Calculated properties

- Mo1 S3 Se1 Sn1 in C2/m, ultrathin sheet, 2-layer-thick film: v2-sregTM density of states within about 0.2 eV of the Fermi level 0.382 states/eV per atom
- Zr2V3Al in R-3m, Sn substituting for Al, 1 in 4: PBEsol density of states within about 0.4 eV of the Fermi level 1.483 states/eV per atom
- anti-ThCr2Si2-type La$_{2}$BiO$_{2}$, point defect $\mathrm{N_{O}}$, site fraction 1/10: AM05 (remark: doubtful: it includes the strain energy of another functional's geometry) substitution energy 3.9 eV
- B2 Fe6 Si1 in Immm, neutral point defect $\mathrm{Si_{B}}$ (9-fold site), 36-atom cell, chemical potentials of the pure elements: HSE06 (remark: doubtful: it includes the strain energy of another functional's geometry) formation energy 3.0 eV
- In1 K1 Te2 in I4/mcm, neutral point defect $\mathrm{V_{K}}$, simulation box of 32 atoms: PBEsol largest spin moment on one atom 0.043 μB
- Fe1 Sb1 Zr1 in P6$_{3}$mc: PET-OMat-S (machine-learned potential) bulk modulus 121 GPa
- Zr6AlO in R-3, neutral O vacancy, 32-atom cell: PBEsol density of states within about 0.4 eV of the Fermi level 0.991 states/eV per atom
- Ag1 Au1 H6 Rb2 in I4/mmm, (100)-oriented surface, 8.7 Å thick layer: r²SCAN electron affinity 2.1 eV
- Cu2 Hg1 S4 Sn1 in I-42m, point defect $\mathrm{As_{Hg}}$, site fraction 1/4: r2SCAN+rVV10 (remark: doubtful) net spin moment of the cell 0.189 μB, largest spin moment on one atom 0.046 μB
- Np4AsP3 in Im-3m: OFR2 net magnetic moment 1.9 μB per atom
- Ag1 La1 O2 in R-3m: PBEsol shear modulus (Hill average) 24.22 GPa, Young's modulus (Hill average) 67.32 GPa, elastic constant C11 153.4 GPa, elastic constant C12 65.71 GPa, elastic constant C13 72.41 GPa, elastic constant C33 195.1 GPa
- Cu2 Fe1 Se4 Si1 in Fmm2: SOGGA11 (remark: not the ground state) net magnetic moment 0.5 μB per atom
- Al1 Mn2 Si1, (100) thin film, thickness: approx. 8 Å, indexing: ordered cell, substitution: Ga for outermost Al: HSE06 (remark: doubtful) work function 4.4 eV
- Co3 Ta1 in I4/mmm, (100)-oriented surface, 5.4 Å thick layer: r²SCAN density of states within about 0.2 eV of the Fermi level 0.630 states/eV per atom, spin polarisation near the Fermi level -25.25 %, largest spin moment on one atom 1.837 μB
- HfTa3C4 in I4/mmm: r2SCAN+SOC density of states within about 0.4 eV of the Fermi level 0.277 states/eV per atom
- Ca1 Mg4 Rh1 in Pmma, neutral point defect $\mathrm{Mg_{Ca}}$, 24-atom cell, chemical potentials of the pure elements: OFR2 (remark: doubtful: it includes the strain energy of another functional's geometry) formation energy 0.8 eV
- Al1 H6 Nd1 in R-3m, (11-20)-oriented surface, 6.3 Å thick layer: PBEsol+SOC electron affinity 4.6 eV
- ordered ScTiNi$_{4}$Al$_{1.5}$Ga$_{0.5}$ in Cm: SevenNet-0 (machine-learned potential) volume 14 Å³ per atom
- ordered Sn$_{0.6}$Ge$_{0.4}$ in C2, point defect $\mathrm{In_{Sn}}$ (site 1 of 6), site fraction 1/18: r²SCAN lattice constant a 6.197 Å, lattice constant b 31.37 Å, lattice constant c 4.358 Å, mean distance from the doped site to its 4 nearest neighbours 2.717 Å, change in volume per atom -0.111 %
- Ca1 Pt7 Si2 Sr2 in C2/m, neutral point defect $\mathrm{V_{Sr}}$, 36-atom cell, chemical potentials of the pure elements: r²SCAN (remark: doubtful) formation energy 2.6 eV
- Ca3 O8 V2 in C2/m, point defect $\mathrm{Pb_{Ca}}$ (site 2 of 2), site fraction 1/12: SOGGA theoretical widest gap near the Fermi level 3.534 eV, theoretical gap between filled and empty levels 3.534 eV [measured: undoped Ca3 O8 V2 (R3c): optical gap = 3.55 eV (powder, UV-vis diffuse reflectance onset)]
- Ag1 Cu1 Ge2 La1 in I-4m2: r²SCAN volume 20 Å³ per atom
- Ti2Mo2Rh in I4/mmm, Mn substituting for Mo, 1 in 10: HSE06 substitution energy 2.1 eV
- Au2 La8 Pt1 in C2/m: PBEsol formation energy -0.5 eV per atom